CdMnGeO4 in Imma (+2.4% biaxial strain in the (001) plane, other dimensions held) was studied in PBEsol, where its calculated band-gap energy equals 0.21 eV.
Within HSE06@PBE, CaGaGeH in P3m1 (+2% biaxial strain in the (0001) plane, other dimensions held) is found to have a calculated band-gap energy of 0.84 eV.
AlB₂As₃ in P3̄m1, #164 was studied in HSE06, where its calculated band-gap energy equals 0.00 eV.
TaVN₂ in P6̄m2, #187 (+2.4% biaxial strain in the (10-10) plane) was studied in PBE, where its calculated band-gap energy equals 0.00 eV.
Within PBEsol, a sheet of Hf₂SSe₂Te (-1.6% biaxial strain in its plane) is found to have a calculated band-gap energy of 0.00 eV.
A sheet of AsI₃ was studied in PBEsol, where its calculated band-gap energy equals 2.21 eV.
Within PBE, Na₂FBr in Pmmn, #59 (-0.8% biaxial strain in the (100) plane) is found to have a calculated band-gap energy of 3.35 eV.
A sheet of Ga4Te2SeS (+2.4% biaxial strain in its plane) was studied in LDA, where its calculated band-gap energy equals 1.20 eV.
PbCuH₄ in P4/mmm, #123 (on the lattice of PbCdH4) was studied in PBE, where its calculated band-gap energy equals 0.00 eV.
Within PBEsol, HgZn₃S₃Te in Cm, #8 is found to have a calculated band-gap energy of 0.00 eV.
Within GW (G0W0 from PBE), ZrSnS2Se2 in C2 (+3% uniaxial strain along [010]) is found to have a calculated band-gap energy of 2.09 eV.
LiAlO₂ in P3m1, #156 was studied in MS2, where its calculated band-gap energy equals 2.41 eV.
Within PBE, half-Heusler GdNiSb is found to have a calculated band-gap energy of 0.27 eV.
Nb2TiVO8 in Pmmm (+1.5% biaxial strain in the (001) plane) was studied in PBEsol, where its calculated band-gap energy equals 0.00 eV.
Within PBE, a sheet of ordered Mg₀.₅Cd₀.₅Cl₂ (on the lattice of MgZnCl4) is found to have a calculated band-gap energy of 4.27 eV.
Within HSE06@PBE, a sheet of GaS (-0.8% uniaxial strain along a shortest lattice vector) is found to have a calculated band-gap energy of 3.51 eV.
baddeleyite-type NbNO (+1.5% biaxial strain in the (001) plane) was studied in r2SCAN+rVV10, where its calculated band-gap energy equals 1.92 eV. When NbNO (P21/c) is measured, the optical gap is 2.1 eV (at an unstated temperature, on a film).
Within PBEsol, rock-salt TiC in Fm3̄m, #225 (+1% biaxial strain in the (111) plane) is found to have a calculated band-gap energy of 0.00 eV.
Within GW (G0W0 from PBE), hexagonal InGaO3 in P63/mmc is found to have a calculated band-gap energy of 2.90 eV. In experiments on InGaO3 (β-Ga2O3 type, C2/m), the band gap is 3.3 eV (approximate).
Within HSE06@PBE, Ga4TeSeS2 in P3m1 is found to have a calculated band-gap energy of 1.05 eV.
Within PBE0@PBE, MgCdSTe in R3m, #160 (-0.5% biaxial strain in the (11-20) plane) is found to have a calculated band-gap energy of 2.13 eV.
Within GFN1-xTB (tight binding), ordered WS₁.₅Se₀.₅ in Cm, #8 (at 4 GPa) is found to have a calculated band-gap energy of 1.40 eV.
Within r2SCAN0, TiO₂-II in Pbcn, #60 is found to have a calculated band-gap energy of 5.27 eV. In the lab, TiO2 (Pbcn) shows a band gap of 3.18 eV (powder, nanostructure, valence-loss EELS and UV-VIS diffuse reflectance).
AgAlSeS in I2₁2₁2₁, #24 was studied in PBE0@PBE, where its calculated band-gap energy equals 3.38 eV.